Simulation summary

We ran r2SCAN meta-GGA on Hf3Ge2 in P4/mbm and found that its average volume per atom is 18.8 Å3/atom.
When Ru3Sn7 in Im-3m is calculated with r2SCAN meta-GGA, the average volume per atom is 20.7 Å3/atom. Experiment gives it a volume of 20.46 Å³/atom (293 K, diffraction).
When CaCuIn5 in P4/mmm is calculated with r2SCAN meta-GGA, the modulus of elasticity in shear is 15 GPa and the Young's modulus is 41 GPa.
We ran r2SCAN meta-GGA on a (0001) slab of LiMgIn in P3m1 and found that its surface energy per unit area is 0.58 J m⁻².
We ran perturbation theory (r2SCAN) on Cs2Te in Pnma and found that its AMSET input high-frequency relative permittivity is 3.8.
We ran r2SCAN+rVV10 on SrHgSn in P6_3mc and found that its average volume per atom is 28.5 Å3/atom.
We ran AMSET without the carriers' screening of phonons (r2SCAN's bands fitted to HSE06's, with spin-orbit coupling) on Sc4Ga4O11 in P1 and found that its AMSET electron drift mobility at T = 900 K is 2 cm2/V·s, its maximum n-type power factor at 900 K (AMSET) is 2.5 μW/(cm K²), its thermoelectric power from AMSET for 10¹⁹ electrons/cm³ at 900 K is -472 μV/K, its zT_max (n-type, 900 K, assumed κ_lat) is 0.21, its AMSET electron mobility along the second-best axis at 900 K is 1 cm2/V·s and its intrinsic electron–polar-phonon scattering rate at 900 K is 625.1 per ps.
We ran HSE06 hybrid DFT on Ca2FeAlPO3 in P4/nmm and found that its phonon MFP at 50% of cumulative κ_L at 300 K from the HSE06 Boltzmann transport equation is 23.6 nm and its fraction of the scattering of heat-carrying phonons arising from four-phonon (4ph) processes in an HSE06 Boltzmann transport calculation at 300 K is 10.9 %.
When La2Ir3Ge5 in Ibam is calculated with r2SCAN meta-GGA, the average volume per atom is 19.0 Å3/atom.
When Ca5Sb3 in P6_3/mcm is calculated with r2SCAN meta-GGA, the bulk elastic modulus is 39 GPa.
When α-SrSiO3 in C2/c (temperature: 300, mass of: Sr, mass: 40.1) is calculated with Boltzmann equation in r2SCAN, with Sr's mass set to 40.1, the coherence fraction κ_C/(κ_P + κ_C) at 300 K from r2SCAN BTE calculations with one element's mass modified is 13.00 %, the relative weight of four-phonon processes in the scattering of heat-conducting phonons at 300 K after changing the mass of one atomic species (r2SCAN Boltzmann transport) is 7.0 %, the phonon MFP at 50% κ_L accumulation at 300 K from the r2SCAN BTE with the atomic mass of one element modified is 28.9 nm, the a-axis lattice thermal conductivity κ_lat at 300 K with mass substitution on one element (r2SCAN, phonon BTE) is 3.14 W m-1 K-1, the phonon thermal conductivity along the b axis at T = 300 K from r²SCAN Boltzmann transport calculations with the mass of one atomic species modified is 3.10 W m-1 K-1 and the lattice thermal conductivity along the c axis at 300 K (BTE, r2SCAN, one element's mass modified) is 3.95 W m-1 K-1.
We ran r2SCAN meta-GGA on GaAlO3 in R-3 and found that its formation energy is -2.68 eV per atom.
We ran r2SCAN, for the best-conducting or the mean polarisation on Sm2Rh3Ga9 in Cmcm (remark: above a zero of ε1 at 1.05 eV that is too damped to count) and found that its lowest plasmon excitation energy (polarization-averaged or polarized along the best-conducting direction) is 15.59 eV.
When B2 RhAl in Pm-3m is calculated with r2SCAN meta-GGA, the bulk elastic modulus is 216 GPa.
When Ba2YAlTe5 in Cmc21 is calculated with r2SCAN meta-GGA, the crystal density is 5.21 g/cm3, the energy relative to the most stable decomposition products is 7 meV/atom and the cohesive energy is 4.18 eV per atom.
When Bi3In5Se12 in Ia-3d is calculated with HSE06+D3, the calculated VBM–CBM gap is 2.02 eV.
We ran r2SCAN meta-GGA on Fe3Co4Ga in R-3m and found that its average volume per atom is 11.4 Å3/atom.
When Na2Zn16Al in R3m is calculated with r2SCAN meta-GGA, the bulk elastic modulus is 72 GPa.
We ran r2SCAN meta-GGA on Co5Ni3Al18 in Cm and found that its formation energy is -0.46 eV per atom.
We ran r2SCAN meta-GGA on a (031) slab of Hf4NbGe4 in Pnma and found that its electron work function is 4.18 eV.
When a (10-11) slab of Ti6Al2C in P-3m1 is calculated with r2SCAN meta-GGA, the surface energy per unit area is 2.18 J m⁻².
We ran r2SCAN+rVV10 on CaMgF4 in C2/c and found that its net magnetic moment μ is 0.00 μB per atom.
When a (210) slab of TiTaN2 in P4/mmm is calculated with r2SCAN meta-GGA, the electron work function is 3.05 eV.
We ran Boltzmann equation in r2SCAN on alpha-cristobalite SiO2 and found that its relative coherence contribution to the lattice thermal conductivity at 300 K (BTE, r2SCAN) is 17.17 %, its ratio of largest to smallest principal lattice thermal conductivity at 300 K from the phonon Boltzmann equation at the r²SCAN level is 1.05, its smallest principal value of the lattice thermal conductivity tensor at 300 K from the Boltzmann transport equation with r²SCAN is 4.50 W m-1 K-1, its mean relative spectral width of the phonon modes at 300 K from Boltzmann transport theory at the r²SCAN level is 6.42 % and its r²SCAN-calculated mean κ_ph at 300 K is 4.65 W m-1 K-1. In the lab, SiO2 (P41212) shows a thermal conductivity of 6 W/(m K) (α-cristobalite, 298 K, approximate value).